TlAgV2O6 (C2/c): calculated and measured properties

Volume
- calculated, DFT (PBE): 16.59 Å³/atom
- calculated, PBE+U: 16.71 Å³/atom
- calculated, r2SCAN meta-GGA: 15.53 Å³/atom
- calculated, HSE06 hybrid DFT: 16.31 Å³/atom
- expt.: 15.63 Å³/atom (diffraction)